[DFT (LDA)] rutile-phase TiO2 containing 4 Ga and 4 Sb in place of Ti atoms per 8 formula units, zero-stress geometry in P-421m, lowest-energy atomic arrangement found, directions of the perfect rutile cell, taking a ≤ b (remark: not checked against measurements): unit cell parameter a = 4.576 Å, unit cell parameter b = 4.576 Å, cell parameter along the c axis = 3.041 Å, unit-cell volume per formula unit (V/Z) = 31.84 Å3
[DFT-PBEsol] bcc V: unit-cell parameter a = 2.959 Å [experiment: a = 3.039 Å (bcc)]
[r2SCAN+rVV10] 180° domain boundary on (10-10) in wurtzite Al0.833Yb0.167N, IDB*-type inversion domain wall (zigzag), one random occupation of a 216-site cell: a (single domain) = 3.212 Å, single-domain lattice constant c = 5.061 Å
[DFT-PBEsol] rutile-structured TiO2 with 1 strontium substituted for titanium and 2 interstitially incorporated hydrogen per 16 formula units, lowest-energy configuration found, relaxed to zero stress, space group P1, parent rutile axes with a ≤ b (remark: not checked against measurements; the rutile cell can't hold a distortion that may lower it): unit cell parameter a = 4.586 Å, unit cell parameter b = 4.722 Å, cell parameter along the c axis = 3.002 Å, unit-cell volume per formula unit (V/Z) = 32.48 Å3, maximum lattice angle deviation from 90° = 1.9 °
[DFT (LDA)] Hf0.25Zr0.75O2:Y (Pca2₁, 12.5% cation-site substitution, 3.12% of O sites vacant for charge balance), unstressed, disorder represented by a single Zr21Hf7Y4O62 quasirandom cell (remark: not checked against measurements; a more distorted form of the stress-free polar phase is lower): a lattice parameter = 5.195 Å, b-axis lattice parameter = 5.061 Å, unit-cell edge c = 5.076 Å
[r2SCAN+rVV10] B-Y co-doped h-BN-like AlN (12.5% B, 12.5% Y of cation sites), constrained to be planar, unstressed, disorder represented by a single Al36B6Y6N48 quasirandom cell (remark: not checked against measurements): a lattice parameter = 3.369 Å, unit-cell edge c = 4.279 Å
[DFT (LDA)] layered hexagonal (held flat) GaN with Gd on 8.33% of the cation sites, stress-free, one quasi-random Ga44Gd4N48 cell (remark: not checked against measurements): a lattice parameter = 3.345 Å, unit-cell edge c = 4.678 Å
[r2SCAN+rVV10] TiO2 anatase, pseudomorphic (112) layer, biaxial strain ε_∥ = +3%, C2/c, indexed on the ideal anatase cell with b ≥ a (remark: not checked against measurements): unit cell parameter a = 3.791 Å, unit cell parameter b = 3.791 Å, cell parameter along the c axis = 9.701 Å, unit-cell volume per formula unit (V/Z) = 34.76 Å3, maximum lattice angle deviation from 90° = 3.0 °
[DFT-PBEsol] layered h-Al0.67Sc0.33N (constrained flat) with 12.5 cat.% Mg and charge-compensating nitrogen vacancies (4.17% of N sites), unstressed, disorder represented by a single Al26Sc16Mg6N46 quasirandom cell (remark: not checked against measurements): a lattice parameter = 3.482 Å, unit-cell edge c = 4.286 Å
[DFT (r2SCAN)] AuAl2 (Fm-3m), fluorite-type structure: unit-cell parameter a = 6.006 Å [experiment: a = 5.99 Å (C1 (fluorite or antifluorite type))]
[hybrid DFT (HSE06)] wurtzite ZnO with Be on 33.3% of the cation sites, stress-free, one quasi-random Zn32Be16O48 cell (remark: not checked against measurements): a lattice parameter = 3.064 Å, unit-cell edge c = 4.948 Å
[DFT-PBEsol] boron-doped AlN, hexagonal BN-like polymorph with planarity enforced, 25% cation-site doping, unstressed, disorder represented by a single Al36B12N48 quasirandom cell (remark: not checked against measurements): a lattice parameter = 3.070 Å, unit-cell edge c = 4.551 Å
[DFT (r2SCAN)] intermetallic CaCuIn2 (Cmcm, orthorhombic), a < c < b: unit-cell parameter a = 4.423 Å, unit-cell parameter b = 10.762 Å, unit-cell edge length c = 7.437 Å [experiment: a = 4.442, b = 10.68, c = 7.449 Å (diffraction, on the paper's own axes)]
[r2SCAN+rVV10] Mg/Ti co-doped zinc-blende AlN (8.33% Mg and 8.33% Ti, as fractions of cation sites), unstressed, disorder represented by a single Al40Mg4Ti4N48 quasirandom cell (remark: not checked against measurements): a lattice parameter = 4.410 Å
[DFT (r2SCAN)] intermetallic LuPtSn (P-62m, hexagonal): unit-cell parameter a = 7.402 Å, unit-cell edge length c = 3.946 Å [experiment: a = 7.382, c = 3.902 Å (Fe2P type)]
[r2SCAN+rVV10] BaTiO3 with the perovskite structure, (111) film at +2% biaxial strain, space group Cm, pseudocubic axes a ≤ b ≤ c (remark: not checked against measurements): unit cell parameter a = 4.037 Å, unit cell parameter b = 4.059 Å, cell parameter along the c axis = 4.059 Å, unit-cell volume per formula unit (V/Z) = 66.48 Å3, average bond angle at the anions bridging octahedra = 170.2 °, maximum lattice angle deviation from 90° = 1.1 °
[DFT (r2SCAN)] La-doped rocksalt Al0.83Sc0.17N with 8.33% of the cation sites substituted, unstressed, disorder represented by a single Al36Sc8La4N48 quasirandom cell (remark: not checked against measurements): a lattice parameter = 4.301 Å
[DFT-PBEsol] wurtzite-type GaN containing Hf at 12.5% of cation sites and charge-balancing cation vacancies at 4.17% of cation sites, unstressed, disorder represented by a single Ga40Hf6N48 quasirandom cell (remark: not checked against measurements): a lattice parameter = 3.241 Å, unit-cell edge c = 5.164 Å
[DFT (r2SCAN)] ZrO2:Ca (Pca2₁, 3.12% cation-site substitution, 1.56% of O sites vacant for charge balance), (111) epitaxial film, -3% biaxial strain, alloy modeled by one Zr31CaO63 SQS (remark: not checked against measurements): a lattice parameter = 5.220 Å, b-axis lattice parameter = 5.030 Å, unit-cell edge c = 5.075 Å
[RPBE] intermetallic Li2CuSn (F-43m, cubic): unit-cell parameter a = 6.393 Å [experiment: a = 6.282 Å (powder X-ray diffraction)]
[DFT-PBEsol] Zn+Si co-substituted rocksalt GaN (cation-site fractions: 25% Zn, 25% Si), unstressed, disorder represented by a single Ga24Zn12Si12N48 quasirandom cell (remark: not checked against measurements): a lattice parameter = 4.186 Å
[DFT-PBEsol] gallium-doped Al0.75Sc0.25N, hexagonal BN-like polymorph with planarity enforced, 8.33% cation-site doping, unstressed, disorder represented by a single Al32Sc12Ga4N48 quasirandom cell: a lattice parameter = 3.404 Å, unit-cell edge c = 4.273 Å
[DFT (r2SCAN)] B2 TiFe: unit-cell parameter a = 2.938 Å [experiment: a = 2.97 Å (ordered bcc)]
[r2SCAN+rVV10] rutile TiO2, (001) film clamped to the lattice of RhO2, space group P42/mnm, the ideal rutile cell's axes a ≤ b (remark: not checked against measurements): unit cell parameter a = 4.472 Å, unit cell parameter b = 4.472 Å, cell parameter along the c axis = 3.003 Å, unit-cell volume per formula unit (V/Z) = 30.02 Å3
[DFT-PBEsol] Cu (Fm-3m), under a constant hydrostatic pressure of 4 GPa: unit-cell parameter a = 3.536 Å [experiment: Cu (fcc, Fm-3m) at ambient pressure: a = 3.61 Å (298 K)]
[DFT-PBEsol] Hf0.5Zr0.5O2:Y (Pca2₁, 6.25% cation-site substitution, 1.56% of O sites vacant for charge balance), (001) epitaxial film, +1% biaxial strain, alloy modeled by one Hf15Zr15Y2O63 SQS (remark: not checked against measurements): a lattice parameter = 5.306 Å, b-axis lattice parameter = 5.100 Å, unit-cell edge c = 5.052 Å
[r2SCAN+rVV10] Sn-doped SrTiO3 perovskite (7 Sn replacing Ti per 8 f.u.), one stress-free SQS supercell, P-1 symmetry, a_pc ≤ b_pc ≤ c_pc (remark: not checked against measurements): unit cell parameter a = 4.016 Å, unit cell parameter b = 4.021 Å, cell parameter along the c axis = 4.022 Å, unit-cell volume per formula unit (V/Z) = 64.95 Å3, average bond angle at the anions bridging octahedra = 159.8 °, maximum lattice angle deviation from 90° = 0.1 °
[DFT-PBEsol] layered hexagonal (held flat) GaN, clamped to the wurtzite phase's (0001) plane at +1% biaxial strain (remark: not checked against measurements): a lattice parameter = 3.214 Å, unit-cell edge c = 4.968 Å
[DFT (r2SCAN)] intermetallic BaCd (Pm-3m, cubic): unit-cell parameter a = 4.238 Å [experiment: a = 4.213 Å (B2)]
[DFT (LDA)] Sn-doped BaTiO3 perovskite (5 Sn replacing Ti per 8 f.u.), one quasi-random cell, stress-free, space group Amm2, pseudocubic axes a ≤ b ≤ c (remark: not checked against measurements): unit cell parameter a = 4.019 Å, unit cell parameter b = 4.047 Å, cell parameter along the c axis = 4.047 Å, unit-cell volume per formula unit (V/Z) = 65.81 Å3, average bond angle at the anions bridging octahedra = 177.4 °
[r2SCAN+rVV10] lutetium-doped AlN, hexagonal BN-like polymorph with planarity enforced, 8.33% cation-site doping, lattice-matched in plane to wurtzite (0001), biaxially strained by +1%, one SQS supercell (Al44Lu4N48) (remark: not checked against measurements): a lattice parameter = 3.188 Å, unit-cell edge c = 4.421 Å
[DFT-PBEsol] lutetium-doped Al0.67Sc0.33N, hexagonal BN-like polymorph with planarity enforced, 2.08% cation-site doping, unstressed, disorder represented by a single Al31Sc16LuN48 quasirandom cell (remark: not checked against measurements): a lattice parameter = 3.448 Å, unit-cell edge c = 4.279 Å